We ran HSE on NaAuTe4 [P21/c] and found that its theoretical band-gap energy is 0.4 eV.
When Gd2EuCaO5 [Cmcm] is calculated with GGA-PBE, the theoretical band-gap energy is 0.0 eV.
When LuTlS2 [P6_3/mmc] is calculated with HSE, the theoretical band-gap energy is 1.8 eV.
We ran DD-RSH-CAM on AlLi3S3 [C2] and found that its theoretical band-gap energy is 5.8 eV.
We ran r²SCAN on Rh3LaSi2 [Imma] and found that its theoretical band-gap energy is 0.0 eV. As measured, it has a band gap of 0 eV (a metal, no gap).
When SnMgLaI [P-3m1] is calculated with HSE, the theoretical band-gap energy is 1.0 eV.
We ran GW (G0W0@r2SCAN) on YKCs2F6 [Fm-3m] and found that its theoretical band-gap energy is 10.7 eV.
We ran an optimally tuned hybrid on KPF6 [R-3] and found that its theoretical band-gap energy is 14.4 eV.
When cubic Ba3AsI3 is calculated with r²SCAN, the theoretical band-gap energy is 1.1 eV.
When Li4Mo3O8 [R3m] is calculated with GGA-PBE, the theoretical band-gap energy is 1.4 eV.
When CrMnGeO6 [Pnc2] is calculated with r2SCAN+U, the theoretical band-gap energy is 0.3 eV.
We ran r²SCAN on Ag2SiP2 [I-42d] and found that its theoretical band-gap energy is 0.3 eV.
When Mn5BaSb4 [I-4m2] is calculated with r2SCAN+rVV10, the theoretical band-gap energy is 0.4 eV.
When rubidium tellurite [P-3] is calculated with HSE, the theoretical band-gap energy is 4.8 eV.
When RbScTe2 [R-3m] is calculated with HSE, the theoretical band-gap energy is 1.6 eV.
When HgNa2S2 [I4/mmm] is calculated with HSE, the theoretical band-gap energy is 2.6 eV.
We ran r2SCAN+rVV10 on ordered Sn0.5Ge0.5Te [Pm] and found that its theoretical band-gap energy is 0.1 eV.
We ran r²SCAN on ordered Mg0.4Cd0.6S [R3m] and found that its theoretical band-gap energy is 2.1 eV.
When Mo2Ca4K4S9 [P-1] is calculated with r²SCAN, the theoretical band-gap energy is 1.3 eV.
When BiLuSe3 [C2/m] is calculated with HSE, the theoretical band-gap energy is 1.7 eV.
We ran r2SCANh on VUKO6 [Cmme] and found that its theoretical band-gap energy is 3.8 eV.
When CaKSb [P4/nmm] is calculated with HSE, the theoretical band-gap energy is 2.2 eV.
When CuScS2 [P3m1] is calculated with r2SCANh, the theoretical band-gap energy is 1.8 eV. Experiment gives CuScS2 (P3m1) a band gap of 1.8 eV (optical absorption).
We ran r2SCAN+rVV10 on Cr5O9Cl6 [R3] and found that its theoretical band-gap energy is 1.6 eV.
When chalcopyrite lithium aluminum telluride is calculated with HSE, the theoretical band-gap energy is 3.1 eV.
We ran HSE on rock-salt calcium telluride [Fm-3m] and found that its theoretical band-gap energy is 2.3 eV. When it is measured, the optical gap is 4.1 eV.
We ran HSE on RhCa2H5 [I4mm] and found that its theoretical band-gap energy is 1.4 eV.
We ran HSE on AuRbTe [P6_3/mmc] and found that its theoretical band-gap energy is 0.0 eV.
When MnCuF4 [I4/mcm] is calculated with GGA-PBE, the theoretical band-gap energy is 0.3 eV.
We ran HSE on irarsite (IrAsS) [P2_13] and found that its theoretical band-gap energy is 2.4 eV.
We ran HSE06 with spin-orbit coupling on MgNa5GeSb [P-6m2] and found that its theoretical band-gap energy is 0.1 eV.
We ran HSE on GeWO4 [I4_1/a] and found that its theoretical band-gap energy is 1.4 eV.